HfZrO4 [Cmmm]; r2SCAN; volume per atom: 12.6 Å³ per atom
ordered Si0.5Ge0.5 [P6_3/mmc, No. 194]; PBEsol; volume per atom: 17.8 Å³ per atom
YAl3N4 [Pm, No. 6]; PBEsol; volume per atom: 12.1 Å³ per atom
ordered Zr0.25Ti0.75N [Cmmm, No. 65]; GFN1-xTB (tight binding); volume per atom: 9.4 Å³ per atom
Li2SbNbO6 [R-3, No. 148]; MACE-MPA-0+D3(BJ) (machine-learned potential); volume per atom: 10.7 Å³ per atom
ideal beta-cristobalite silica, -2.4% strain applied along the [111] axis; Vashishta (force field); volume per atom: 17.0 Å³ per atom [experimental value: unstrained SiO2 (Fd-3m): volume 15.04 Å³/atom (diffraction)]
Pt3Ni3GeSi2 [P-6, No. 174]; PBE; volume per atom: 13.3 Å³ per atom
Mg4ReN4 [P-43m, No. 215], under biaxial strain of +1.5% in the (001) plane; PBEsol; volume per atom: 12.7 Å³ per atom
SnSi2O6 [C2], at 6 GPa; PET-OMat-S (machine-learned potential); volume per atom: 12.7 Å³ per atom
CoNi3Si8 [C2/m], +0.75% biaxial strain in the (010) plane; GFN1-xTB (tight binding); volume per atom: 14.6 Å³ per atom
ordered PbZr0.5Ti0.5O3 [P4/mmm, No. 123]; LAK; volume per atom: 13.8 Å³ per atom
Pt3NiGe2Si2 [Pm, No. 6], under biaxial strain of -1.2% in the (001) plane; PET-OMat-S (machine-learned potential); volume per atom: 15.1 Å³ per atom
WMo2ReS8 [Pmm2, No. 25]; optB88-vdW; volume per atom: 18.4 Å³ per atom
TiGe [P6_3/mmc, No. 194]; MACE-MPA-0 (machine-learned potential); volume per atom: 21.7 Å³ per atom
Pt2Bi3 [P6_3/mmc, No. 194]; PBEsol; volume per atom: 24.5 Å³ per atom
zinc-blende ZnS; PBE; volume per atom: 20.2 Å³ per atom [experimental value: volume 20.51 Å³/atom (diffraction)]